r2SCAN predicts that β-quartz SiO2 (remark: doubtful: it includes the strain energy of another functional's geometry) has a formation energy from the elements of -3.04 eV per atom. Measurements on SiO2 (α-quartz) find a formation enthalpy of -910.7 kJ/mol (298 K, assessed for consistency with phase equilibria). PBE predicts that ordered KTa0.5Nb0.5O3 in Fm-3m, No. 225 has a theoretical Eg of 1.77 eV. Experimentally, KTa0.5Nb0.5O3 (alloy) has a band gap of 3.6 eV. rSCAN gives a (110)-oriented Fe2PtCo surface in Pmmm, No. 47 (film 4.2 angstroms in thickness) a density of states N(E) averaged over approximately EF ± 0.2 eV of 0.769 states/eV per atom, a spin polarization around the Fermi energy of -64.15 % and a highest spin moment of any atom of 3.170 μB. PBEsol gives a (110) film of CoPt (≈11 Å thick, Pt → Pd substitution at the outermost Pt sites) a density of states N(E) averaged over approximately EF ± 0.2 eV of 1.307 states/eV per atom, a spin polarization around the Fermi energy of -72.31 % and a highest spin moment of any atom of 2.012 μB. PBEsol predicts that a neutral niobium vacancy (site 2 of 2) in HfTaNb2N4 in P3m1, No. 156 (relative to the pure elements, supercell of 32 atoms) has a ΔEf of 3.02 eV. MACE-MPA-0 (machine-learned potential) gives LaYTa2O8 in C2, No. 5 a B0 of 138 GPa. PBE gives the (100) surface of InAlO3 in C2/m (12.8 Å film) an electron affinity (EA) of 4.25 eV. HSE06@PBE gives a substitutional indium impurity at the lead site (site 3 of 3) in ZnPb3O4 in P4mm, No. 99 (16.7% In-doped) a net spin magnetic moment per cell of 1 μB and a highest spin moment of any atom of 0.171 μB. r2SCAN gives ScAuGa in P6_3mc, No. 186 a density of states N(E) averaged over approximately EF ± 0.2 eV of 0.586 states/eV per atom. revPBE+D3(BJ) gives a (110)-oriented AlN surface in F-43m, No. 216 (film 20.1 angstroms in thickness) an electron affinity (EA) of 2.63 eV. As measured, AlN (P63mc) has an electron affinity of 1.9 eV. PBEsol predicts that a (100)-oriented ordered Al0.2Sc0.8N surface in I4/m, No. 87 (film 10.4 angstroms in thickness) has a surface energy per unit area of 1.83 J m⁻². PBEsol predicts that a (10-10) film of Sc2Al (about 13 Å thick, with Zr for the outermost Sc) has a work function φ of 3.91 eV. HSE03 gives In substituting for Si in 3C-SiC in F-43m (1 in 27) (remark: doubtful) a net spin magnetic moment per cell of 0.250 μB and a highest spin moment of any atom of 0.025 μB. HSE06@PBE gives a (010)-oriented ordered Ga0.5Al0.5P0.75As0.25 surface in Cm, No. 8 (film 7.9 angstroms in thickness) an ionization energy of 5.89 eV. LDA gives a sheet of CdSnI3Br in Cm, No. 8 (2 ML) a conduction-band effective mass of 0.37 m0. PBEsol gives a (010) film of CoNiSi2 (≈12-Å-thick layer with the outermost Co substituted by Ru, indices in the ordered crystal's lattice basis) a work function φ of 4.33 eV. PBE+D3(BJ) gives Ge substituting for P in zinc-blende GaP in F-43m (6.25% Ge) a theoretical maximum gap around the Fermi energy of 1.378 eV and a theoretical ε(lowest unoccupied) − ε(highest occupied) of 0.000 eV. As measured, undoped GaP (cubic, F-43m) has a band gap of 2.26 eV (300 K). LAK gives a (110)-oriented zincblende InSb surface in F-43m, No. 216 (film 9.2 angstroms in thickness) an ionization energy of 4.74 eV. When it is measured, the ionisation energy is 4.77 eV (single crystal, (110) face, photoelectric threshold). rigid-ion Morse (force field) gives a (010)-oriented ordered Ge0.5Sn0.5O2 surface in Cmmm, No. 65 (film 10.0 angstroms in thickness) a surface energy per unit area of 1.95 J m⁻². SevenNet-l3i5 (machine-learned potential) predicts that the (11-20) surface of CoAg in P-6m2 (9.2 Å film) has a surface energy per unit area of 0.96 J m⁻². r2SCAN gives YTh3N4 in Pm-3m a formation energy from the elements of -1.78 eV per atom. PBEsol gives a sheet of TaMoS4 a work function φ of 5.98 eV. PET-OMAD-S (machine-learned potential) gives In3P2Sb in P3m1, No. 156 (remark: without LO-TO splitting) a highest phonon wavenumber at q = 0 (without LO–TO splitting) of 310 cm^-1. Experimentally, In3P2Sb (alloy, F-43m) has a highest zone-centre phonon of 295 cm⁻¹ (film, room-temperature Raman scattering). PBE gives Ta2N in P-3m1, No. 164 a density of states N(E) averaged over approximately EF ± 0.2 eV of 0.388 states/eV per atom and an avg. Fermi velocity vF of 6.488 10⁵ m/s. optB86b-vdW gives Zr2Sn2S5Se3 in Cm a theoretical ε(lowest unoccupied) − ε(highest occupied) of 0.042 eV. PBEsol predicts that a neutral antimony vacancy in Al3AsSb2 in Cm, No. 8 (relative to the pure elements, supercell of 30 atoms) (remark: doubtful) has a ΔEf of 3.21 eV. PBEsol predicts that a neutral nitrogen vacancy (site 1 of 4) in TiMoN2 in P3m1, No. 156 (32 atoms/cell) has a density of states N(E) averaged over approximately EF ± 0.4 eV of 0.487 states/eV per atom. PBE+D3(BJ) predicts that BeBr2 in Ibam, No. 72 has a theoretical Eg of 5.34 eV. PBE gives a neutral C vacancy (site 5 of 6) in PbSi5C6 in P3m1 (36-atom cell, from the pure elements) a ΔEf of 4.25 eV. vdW-DF-C09 predicts that WV2MoO10 in P-4 has a highest spin moment of any atom of 0.861 μB. PBE gives a (110)-oriented Ti2CN surface in P4/mmm, No. 123 (film 6.4 angstroms in thickness) a density of states N(E) averaged over approximately EF ± 0.2 eV of 0.308 states/eV per atom. r2SCAN predicts that a substitutional zinc impurity at the aluminum site in fluorite-type Al2Cu (1/16 substitution) has a lattice parameter a of 5.730 Å, an average distance from the dopant site to its 4 nearest neighbors of 2.500 Å and a ΔV_atom/V_atom of -0.148 %.